First-principles data

AlInZnTe3Se(001) slab (#1), a half layer of In termination above Te, from the bulk band edges; r²SCAN+rVV10; ionization energy: 5.1 eV
USb2O6(001) slab (#12), O termination above Sb, from the bulk band edges; HSE06; ionization energy: 6.1 eV
Rh2O3(II)-type Fe2O3(001) slab (#60), a half layer of O termination above O and Fe, from the bulk band edges; r²SCAN+U; ionization energy: 7.0 eV [experiment: Fe2O3 (hematite (alpha, corundum type), R-3c): ionisation energy = 6.6 eV (film, photoelectron spectroscopy)]
Y4GeO8(110) slab (#62), O termination above YO, O and 2 O, from the bulk band edges; r2SCAN; ionization energy: 6.2 eV
Cd2GeSiP4 (I-4), (001) surface, ending in half a plane of P over CdSi, from the bulk band edges; HSE06; ionization energy: 6.0 eV
AgMg2InS4 (silver magnesium indium sulfide) (#121), (110) surface, Mg2S2 termination above AgInS2, from the bulk band edges; HSE06; ionization energy: 6.8 eV
Au2Sb3Xe2F19(01-1) slab (#2), a half layer of F termination above F, a half layer of F and Sb, from the bulk band edges; r²SCAN+rVV10; ionization energy: 8.7 eV
AgGaO2 (Pna21), (100) surface, ending in O over Ga, AgO and AgGaO, from the bulk band edges; r2SCAN; ionization energy: 6.3 eV